{"formula": "Al2TaNbO8", "sg": "Cm", "case": "N substituting for O (site 8 of 8), 12.5% N", "xc": "evGW0@r²SCAN", "calculated maximum gap around the Fermi energy [eV]": 2.801, "calculated energy gap between occupied and unoccupied states [eV]": 2.801}
{"formula": "Cd4Zn4SSe7", "sg": "Pm", "xc": "r²SCAN+D4", "calculated maximum gap around the Fermi energy [eV]": 1.362, "calculated energy gap between occupied and unoccupied states [eV]": 1.362}
{"formula": "Cd2MgSTe2", "sg": "P3m1, trigonal", "xc": "DD-RSH-CAM", "calculated maximum gap around the Fermi energy [eV]": 1.697, "calculated energy gap between occupied and unoccupied states [eV]": 1.697}
{"formula": "tetradymite-type Sb2SeTe2", "sg": "R-3m", "case": "In substituting for Sb, 1 in 14", "xc": "r²SCAN+rVV10", "calculated maximum gap around the Fermi energy [eV]": 0.467, "calculated energy gap between occupied and unoccupied states [eV]": 0.467, "experiment": "undoped Sb2SeTe2 (R-3m): band gap = 0.34 eV (296 K, optical transmission)"}
{"formula": "Sr2H3B5O11", "sg": "C2", "case": "neutral B vacancy (site 1 of 3), 42-atom cell", "xc": "DSH", "remark": "doubtful", "calculated maximum gap around the Fermi energy [eV]": 3.257}
{"formula": "NaBS2", "sg": "R-3c, rhombohedral", "xc": "mBJ", "calculated maximum gap around the Fermi energy [eV]": 3.668, "calculated energy gap between occupied and unoccupied states [eV]": 3.668}
{"formula": "La2FeAlO6", "sg": "C2/m", "case": "Mn substituting for Fe, 1 in 4", "xc": "r2SCAN", "remark": "not the ground state; doubtful", "calculated maximum gap around the Fermi energy [eV]": 1.074}
{"formula": "Zn4Cd2S5Se", "sg": "Pm, monoclinic", "xc": "PBEsol", "calculated maximum gap around the Fermi energy [eV]": 1.423, "calculated energy gap between occupied and unoccupied states [eV]": 1.423}
{"formula": "ordered Ge0.6Si0.4", "sg": "Imm2, orthorhombic", "case": "Al_Si center (site 2 of 4), 1 in 20", "xc": "HSE06", "remark": "doubtful: the k-mesh, or the interpolation on it, may be too coarse", "calculated maximum gap around the Fermi energy [eV]": 0.749, "experiment": "Ge0.6Si0.4 (alloy, amorphous): optical gap = 1.41 eV (film, hydrogenated alloy)"}
{"formula": "Al2In2As3Sb", "sg": "P3m1, trigonal", "case": "S_Sb center, 1 in 4", "xc": "HSE06", "calculated maximum gap around the Fermi energy [eV]": 0.762, "calculated energy gap between occupied and unoccupied states [eV]": 0.000}
{"formula": "zinc blende ZnS", "case": "Re_Zn center, 1 in 16", "xc": "HSE06", "calculated maximum gap around the Fermi energy [eV]": 1.443, "total magnetic moment per cell [μ_B]": 1, "maximum site-projected spin moment [μ_B]": 0.652, "experiment": "undoped ZnS (cubic, F-43m): band gap = 3.68 eV (298 K)"}
{"formula": "calcium molybdenum oxide CaMoO4", "sg": "I41/amd, tetragonal", "case": "vanadium-on-molybdenum substitution, 1 in 6", "xc": "r²SCAN0", "calculated maximum gap around the Fermi energy [eV]": 3.888, "calculated energy gap between occupied and unoccupied states [eV]": 1.970, "total magnetic moment per cell [μ_B]": 1, "maximum site-projected spin moment [μ_B]": 0.295, "experiment": "undoped CaMoO4 (I41/a): band gap = 3.87 eV (powder, optical band gap)"}
{"formula": "cesium carbide CsC", "sg": "Pnma, orthorhombic", "case": "B_C center (6-fold site), 1 in 16", "xc": "HSE06", "calculated maximum gap around the Fermi energy [eV]": 1.991, "calculated energy gap between occupied and unoccupied states [eV]": 1.991, "total magnetic moment per cell [μ_B]": 1, "maximum site-projected spin moment [μ_B]": 0.173}
{"formula": "beryllium zinc tin arsenide BeZnSn2As4", "sg": "I-4, tetragonal", "xc": "r2SCAN", "calculated maximum gap around the Fermi energy [eV]": 0.798, "calculated energy gap between occupied and unoccupied states [eV]": 0.798}
{"formula": "K4Ru2OCl10", "sg": "I4/mmm", "xc": "HSE06", "calculated maximum gap around the Fermi energy [eV]": 1.744, "calculated energy gap between occupied and unoccupied states [eV]": 1.744}
{"formula": "ZnWO4", "sg": "P2/c", "xc": "HISS", "calculated maximum gap around the Fermi energy [eV]": 5.258, "calculated energy gap between occupied and unoccupied states [eV]": 5.258}
{"formula": "KTe3O6F", "sg": "R-3", "case": "rubidium-for-potassium substitution, substituted fraction x = 1/4", "xc": "SOGGA", "calculated maximum gap around the Fermi energy [eV]": 3.029, "calculated energy gap between occupied and unoccupied states [eV]": 3.029}
{"formula": "SnBe2SiAs4", "sg": "I-4, tetragonal", "xc": "LDA", "calculated maximum gap around the Fermi energy [eV]": 0.622, "calculated energy gap between occupied and unoccupied states [eV]": 0.622}
{"formula": "AlGa5P5As", "sg": "P3m1, trigonal", "xc": "M08-SO", "calculated maximum gap around the Fermi energy [eV]": 3.686, "calculated energy gap between occupied and unoccupied states [eV]": 3.686}
{"formula": "zinc blende AlN", "case": "Sb_Al center, 1 in 27", "xc": "HSE06", "calculated maximum gap around the Fermi energy [eV]": 3.111, "calculated energy gap between occupied and unoccupied states [eV]": 0.469, "total magnetic moment per cell [μ_B]": 0.000, "maximum site-projected spin moment [μ_B]": 0.000, "experiment": "undoped AlN (zincblende, F-43m): band gap = 5.4 eV (0 K)"}
{"formula": "rubidium actinium lanthanum selenide Rb2AcLaSe4", "sg": "P2/m, monoclinic", "case": "Y_La center, 1 in 4", "xc": "HSE06", "calculated maximum gap around the Fermi energy [eV]": 3.133, "calculated energy gap between occupied and unoccupied states [eV]": 3.133}
{"formula": "indium gallium aluminum phosphide In3GaAl3P7", "sg": "Imm2, orthorhombic", "xc": "HSE06", "calculated maximum gap around the Fermi energy [eV]": 2.055, "calculated energy gap between occupied and unoccupied states [eV]": 2.055}
{"formula": "orthorhombic ScLaO3", "sg": "Pnma, orthorhombic", "case": "P_O center (5-fold site), 4.17% P", "xc": "HSE06", "calculated maximum gap around the Fermi energy [eV]": 2.533, "calculated energy gap between occupied and unoccupied states [eV]": 1.555, "total magnetic moment per cell [μ_B]": 1, "maximum site-projected spin moment [μ_B]": 0.458, "experiment": "undoped ScLaO3 (Pnma): band gap = 6.0 eV (onset of optical conductivity)"}
{"formula": "Mg2CdSn3O6", "sg": "Cm", "case": "neutral O vacancy (site 3 of 3), 48-atom cell", "xc": "HSE06+D3(BJ)", "calculated maximum gap around the Fermi energy [eV]": 1.610, "calculated energy gap between occupied and unoccupied states [eV]": 1.610}
{"formula": "Zr3HfS3Se5", "sg": "Cm, monoclinic", "xc": "r²SCANh", "calculated maximum gap around the Fermi energy [eV]": 1.235, "calculated energy gap between occupied and unoccupied states [eV]": 1.235}
{"formula": "W3MoSe6Te2", "sg": "Imm2", "xc": "HSE06", "calculated maximum gap around the Fermi energy [eV]": 1.134, "calculated energy gap between occupied and unoccupied states [eV]": 1.134}
{"formula": "AgH3NBr", "sg": "P21/m", "xc": "HSE06", "calculated maximum gap around the Fermi energy [eV]": 3.822, "calculated energy gap between occupied and unoccupied states [eV]": 3.822}
{"formula": "FePS", "sg": "P21/c, monoclinic", "xc": "OFR2", "calculated maximum gap around the Fermi energy [eV]": 0.580, "calculated energy gap between occupied and unoccupied states [eV]": 0.580, "experiment": "band gap = 0.25 eV (arsenopyrite type, ceramic, thermal gap, from data above 500 K, resistivity versus temperature)"}
{"formula": "trirutile Ta2NiO6", "xc": "DD-RSH-CAM", "calculated maximum gap around the Fermi energy [eV]": 4.919, "calculated energy gap between occupied and unoccupied states [eV]": 4.919, "maximum site-projected spin moment [μ_B]": 1.828, "experiment": "ordered moment = 1.93 μB (tri-rutile, for Ni, 2 K, neutron powder diffraction)"}
{"formula": "alpha-TeO2", "sg": "P41212", "case": "P substituting for O, 6.25% P", "xc": "r²SCAN+rVV10", "calculated maximum gap around the Fermi energy [eV]": 1.128, "calculated energy gap between occupied and unoccupied states [eV]": 0.360, "experiment": "undoped TeO2 (α, P41212): optical gap = 3.75 eV"}
{"formula": "ZrHg3Se2Cl6", "sg": "P21/c, monoclinic", "xc": "r²SCAN+D3(BJ)", "calculated maximum gap around the Fermi energy [eV]": 3.106, "calculated energy gap between occupied and unoccupied states [eV]": 3.106}
{"formula": "ordered In0.5Ga0.5N", "sg": "R3m, rhombohedral", "xc": "HSE06@PBE", "calculated maximum gap around the Fermi energy [eV]": 1.160, "calculated energy gap between occupied and unoccupied states [eV]": 1.160, "experiment": "In0.5Ga0.5N (alloy, wurtzite, P63mc): band gap = 1.75 eV (film, 295 K, optical absorption)"}